Simulation summary

VSe2, sheet; DFT-PBEsol; electron affinity: 5.48 eV
ZnSiO3 (Imm2, orthorhombic), [010] axis strained uniaxially by -2%; PET-OMAD-S (machine-learned potential); energy relative to the unstrained cell: 3.358 meV/atom; uniaxial stress, positive in tension: -6.156 GPa
BN, sheet, -2.4% uniaxial strain along a shortest lattice vector; non-SCC DFTB+LJ (tight binding) (remark: without LO-TO splitting); highest zone-center phonon frequency: 1539 cm-1
Ba2TiSnO6 (P4/mmm), +0.75% uniaxial strain along [100]; SevenNet-0 (machine-learned potential); energy relative to the unstrained cell: 0.493 meV/atom; uniaxial stress, positive in tension: 1.505 GPa
NbSe2 (niobium selenide), two-dimensional crystal; DFT-PBE; work function: 5.52 eV
NbSi3C2Ge2 (Amm2, orthorhombic); DFT-PBEsol; formation energy: 0.29 eV/atom
Sr2CuWS6 (strontium copper tungsten sulfide) (Fm-3m, cubic); PET-OMat-S (machine-learned potential); volume: 21.8 Å³/atom
Fe-Ru compound Fe7Ru (Im-3m, cubic); DFT-r2SCAN; volume: 12.2 Å³/atom
GaAl2As3 (P3m1), on the lattice of GaAl2P3; DFT-PBE; lowest optical phonon at the zone centre (negative if imaginary): 49.00 cm⁻¹; mean electronic relative permittivity: 9.915; long-wavelength refractive index (mean over directions): 3.149
Zn2Pb2S3Te (P3m1, trigonal); DFT-PBEsol (remark: doubtful: it includes the strain energy of another functional's geometry); formation energy: -0.42 eV/atom
3C-SiC (F-43m), +1.2% uniaxial strain along [001]; PBE0; theoretical band gap: 2.98 eV; vs lab value: unstrained SiC (F-43m): band gap = 2.3 eV
Ti-Ta-Ru compound TiTaRu2 (P4/mmm, tetragonal); PET-OMat-S (machine-learned potential); elastic constant C44: 82.10 GPa; Poisson's ratio (Hill average): 0.353; longitudinal speed of sound in a polycrystal: 5.254 km/s; transverse speed of sound in a polycrystal: 2.507 km/s; elastic Debye temperature: 338.4 K
YSc2AlN4 (yttrium scandium aluminum nitride) (Cm, monoclinic), (100) biaxial strain, ε_∥ = +1.5%, ε_⊥ = 0; DFT-r2SCAN; hole mass (harmonic mean over directions): 0.474 m_e; energy relative to the unstrained cell: 7.110 meV/atom; mean in-plane stress, positive in tension: 6.652 GPa
HgSbSe2 (R-3m); DFT-r2SCAN; density of states within about 0.2 eV of the Fermi level: 0.470 states/eV per atom; mean Fermi velocity: 7.149 10⁵ m/s
ordered Sc0.75Al0.25N (Cmmm, orthorhombic), [001] axis strained uniaxially by +1%; DFT-HSE06; theoretical smallest direct gap: 1.231 eV
La2NAs (P3m1, trigonal); DFT-PBEsol; mean electron effective mass: 0.33 m_e
hexagonal LaH3O3 (P63/m); MACE-MPA-0 (machine-learned potential); volume: 10.4 Å³/atom
Cd2BiBr (P-6m2); DFT-PBE; formation energy: -0.17 eV/atom
TiZrCaSrO6 (P-42c, tetragonal), [001] axis strained uniaxially by +1%; r2SCAN+D3(BJ)-ATM; volume: 12.5 Å³/atom
Ti2Ta2Co5Ni (P4mm), +1% uniaxial strain along [001]; PET-OMat-S (machine-learned potential); energy relative to the unstrained cell: 0.752 meV/atom; uniaxial stress, positive in tension: 1.829 GPa
Bi2ZrWO8 (bismuth zirconium tungsten oxide) (C2, monoclinic); MACE-MPA-0 (machine-learned potential); volume: 14.0 Å³/atom
Rh5PtB6 (rhodium platinum boride) (R32, rhombohedral), (0001) biaxial strain, ε_∥ = +1%, ε_⊥ = 0; DFT-r2SCAN; theoretical band gap: 0.00 eV
Gd-Nb-Sn compound GdNb6Sn5 (R-3m, rhombohedral); PBE+U; largest spin moment on one atom: 6.920 μB
zinc blende MgTe; GW (G0W0@PBEsol); theoretical smallest direct gap: 3.588 eV; vs lab value: band gap = 3.5 eV (quoted in the Experimental column of Table 1)